First-principles data

We ran r2SCAN on Si5Ge6C in P3m1 (+1.5% uniaxial strain along [0001], other dimensions held) and found that its energy relative to the unstrained cell is 2.785 meV/atom and its uniaxial stress, positive in tension is 3.010 GPa.

We ran PET-MAD-S 1.6 (machine-learned potential) on Y2ScGaN4 in Pmmm and found that its formation energy is -1.44 eV per atom.

When C5H5ClIAs in P2_1/m is calculated with r2SCAN+D3(BJ), the formation energy is 0.02 eV per atom.

When MnRuCo3Ni3 in Amm2 is calculated with PBEsol, the density of states within about 0.2 eV of the Fermi level is 1.314 states/eV per atom, the spin polarisation near the Fermi level is 19.40 % and the largest spin moment on one atom is 2.858 μB.

We ran LAK on LaPt5As in P4/mmm (remark: doubtful: it includes the strain energy of another functional's geometry) and found that its formation energy is -0.66 eV per atom.

When alpha-molybdenum monoboride (+1% uniaxial strain along [001]) is calculated with LDA, the density of states within about 0.2 eV of the Fermi level is 0.339 states/eV per atom.

Experimentally, Cr (Im-3m) has a volume of 11.99 Å³/atom (diffraction). When chromium in P6_3/mmc is calculated with MACE-MPA-0 (machine-learned potential), the volume is 12.1 Å³ per atom.

We ran r2SCAN on TaNb2Mo3 in P2/m (-1.5% biaxial strain in the (001) plane) and found that its density of states within about 0.2 eV of the Fermi level is 0.634 states/eV per atom, its energy relative to the unstrained cell is 5.442 meV/atom and its mean in-plane stress, positive in tension is -3.221 GPa.

We ran MACE-MPA-0 (machine-learned potential) on Mn4CuGaC2 in P-6m2 and found that its formation energy is -0.10 eV per atom.

We ran r2SCAN+D3(BJ) on mercurous sulfate in P2/c and found that its calculated smallest direct gap is 3.098 eV.

When ordered Mg0.25Hg0.75S in P-43m is calculated with LDA, the formation energy is -0.65 eV per atom.

When NiPtSi4 in P2_12_12 is calculated with PBEsol, the elastic Debye temperature is 419.2 K.

We ran LDA+U on LaRu2FeO6 in R3 (remark: doubtful) and found that its calculated band gap is 0.00 eV.

We ran PET-OMAD-S (machine-learned potential) on IrRhGa4 in P4/mmm and found that its bulk modulus is 125 GPa.

When Sr2RhCoN in P4/mmm is calculated with MACE-MPA-0 (machine-learned potential), the lowest optical phonon at the zone centre (negative if imaginary) is 17.32 cm⁻¹.

When Ru2Ge3 in C2/c is calculated with r2SCAN (remark: doubtful: the gap is so narrow that the bands may be inverted), the hole mass (harmonic mean over directions) is 0.212 m_e.

When Sr4ZnCdPb4O2S12 in P-4 is calculated with HSE06, the volume is 26.5 Å³ per atom.

We ran PBEsol on magnesium tetraboride in Pnma (+1.2% biaxial strain in the (100) plane) and found that its calculated smallest direct gap is 0.794 eV.

When Ba3W2N6 in I4/mmm is calculated with PET-MAD-S 1.6 (machine-learned potential), the formation energy is -1.01 eV per atom.

We ran r2SCAN on Y3Ge7 in Cmmm (+1.2% biaxial strain in the (001) plane) and found that its longest distance from Ge to its first shell of neighbours is 3.110 Å and its strain normal to the (001) plane is -0.978 %.

When SeBr3 in Cm (at 1 GPa) is calculated with HSE06+D3, the calculated smallest direct gap is 2.318 eV.

When OsRuRh8 in P2/m (-1% biaxial strain in the (100) plane) is calculated with HSE06, the volume is 13.3 Å³ per atom.

We ran MS-B86bl on NiPtSe2 in Pnnm and found that its formation energy is -0.04 eV per atom.

We ran PBEsol+DMFT on Ti7Co in Im-3m and found that its largest lasting moment of a d shell in the paramagnet is 0.410 μB, its largest instantaneous moment of a d shell is 1.722 μB and its mass enhancement of the quasiparticles is 1.295.

When TiGeO4 in I-4 (+1.5% biaxial strain in the (001) plane) is calculated with HSE06 (remark: doubtful), the electron effective mass is 3.48 electron masses.

When tantalum disulfide in R3m (at 6 GPa) is calculated with HSE06+D3(BJ), the density of states within about 0.2 eV of the Fermi level is 0.555 states/eV per atom, the mean Fermi velocity is 3.795 10⁵ m/s, the shear modulus (Hill average) is 62.34 GPa, the Young's modulus (Hill average) is 155.7 GPa, the elastic constant C11 is 267.0 GPa and the elastic constant C12 is 87.59 GPa.

We ran LDA on GdSn3 in P4/mmm and found that its magnetic moment is 0.00 μB per atom.

When SrAu3Al2 in P6/mmm is calculated with HSE06 (remark: without LO-TO splitting), the highest zone-center phonon is 299 cm⁻¹.

In experiments on CuGaO2 (R-3m), the band gap is 2.55 eV (powder, optical absorption). We ran evGW0@PBEsol on delafossite CuGaO2 in R-3m and found that its calculated band gap is 2.32 eV.

We ran LDA+SOC on USbBi in P4/nmm (+3.6% biaxial strain in the (001) plane) and found that its magnetic moment is 0.00 μB per atom.

We ran PBEsol on FeCo2PtNi4 in Pmmm and found that its formation energy is -0.04 eV per atom.

We ran HISS on Ni3Ag2PtCu9 in Cm and found that its calculated band gap is 0.00 eV.